First-principles data

| Crystal | Space group | Case | measured | Theory | Remark | Result |
|---|---|---|---|---|---|---|
| GeBi4Te7 | P-3m1, no. 164 | Rh atom occupying a Bi lattice site (site 2 of 2), site fraction 1/16 | undoped GeBi4Te7 (P-3m1): band gap = 0.21 eV (powder, temperature dependence of resistivity in the intrinsic region) | DFT (PBEsol) | - | calculated widest gap near the Fermi level 0.485 eV; calculated gap between filled and empty levels 0.485 eV |
| MgCu2-type lanthanum dialuminide | - | neutral interstitial N atom, 24-atom host supercell, Al-rich regime | - | r2SCAN+SOC | doubtful | defect formation energy -0.95 eV |
| AlIn8 (100) | I4/mmm, no. 139 | film 15.2 angstroms in thickness | - | DFT (r2SCAN) | - | surface energy 0.39 J/m² |
| xenotime holmium phosphate | - | - | - | DFT (PBEsol) | - | largest spin moment on one atom 3.871 μB |
| SnAuEr | P63mc, no. 186 | - | - | DFT (r2SCAN) | doubtful: the average over energy may be far from the value at the Fermi level itself, and can even change the other way | density of states within about 0.2 eV of the Fermi level 2.115 states/eV per atom |
| In2Au2Co | P3m1, no. 156 | Cu atom occupying an Au lattice site (11-fold site), site fraction 1/12 | - | SOGGA | doubtful: it includes the strain energy of another functional's geometry | substitution energy 0.30 eV |
| ordered Cd0.5Zn0.5S0.25Se0.75 | P3m1, no. 156 | neutral Zn vacancy defect (next to 4 Se), pure-element reservoirs, 32-atom supercell | - | DFT (PBEsol) | - | defect formation energy 3.26 eV |
| Ga4Au3La2Mg | P-4m2, no. 115 | neutral Ga vacancy defect (site 2 of 3), pure-element reservoirs, 30-atom supercell | - | DFT (PBEsol) | - | defect formation energy 1.61 eV |
| Cu2UBa2S5 | C2/m, no. 12 | neutral S vacancy defect (site 3 of 3), 30 atoms per supercell | - | HISS | - | calculated widest gap near the Fermi level 0.661 eV; calculated gap between filled and empty levels 0.661 eV; net spin moment of the cell 6 μB; largest spin moment on one atom 1.883 μB |
| Zr8C3N4 | C2/m | neutral C-on-N antisite (site 3 of 3), 30-atom cell | - | DFT (PBEsol) | - | density of states within about 0.4 eV of the Fermi level 0.245 states/eV per atom |
| Zn4Mg3O7 | C2, no. 5 | neutral O self-interstitial, 28 atoms per supercell | - | hybrid DFT (HSE06) | - | calculated widest gap near the Fermi level 3.649 eV; calculated gap between filled and empty levels 3.649 eV |
| Ag8Au (110) | I4/mmm, no. 139 | film 12.2 angstroms in thickness | - | EAM (force field) | - | surface energy 0.91 J/m² |